Computed values

compound; space group; experiment; method; remark; result
CuCdSn2Sb4; I-4; -; DFT-HSE06; -; density of states within about 0.2 eV of the Fermi energy 0.353 states/eV per atom
Hg4SeTe3; R-3m; -; OFR2; doubtful; density of states within about 0.2 eV of the Fermi energy 0.527 states/eV per atom
HfGeO₄ (hafnium germanate); #141; HfGeO4 (I41/a): bulk modulus = 242 GPa (high-pressure angle-dispersive powder X-ray diffraction); SevenNet-l3i5 (machine-learned potential); -; bulk modulus K 203 GPa
SnCu₂MgTe₄; #82; -; PET-MAD-S 1.6 (machine-learned potential); -; "elastic stiffness coefficient c44 25.33 GPa; Hill-averaged Poisson ratio 0.335; isotropic aggregate VP 3.544 km/s; vt (polycrystal) 1.765 km/s; Debye temperature ΘD from the average sound velocity 189.8 K"